BaTiV2O8 (C2/m) | DFT-PBEsol | bulk modulus: 54 GPa
tetragonal RhHg2 (P4/mmm, No. 123) | DFT (r2SCAN) | lattice constant a: 4.583 Å | lattice constant c: 3.034 Å [experimental value: a = 4.551, c = 2.998 Å (diffraction)]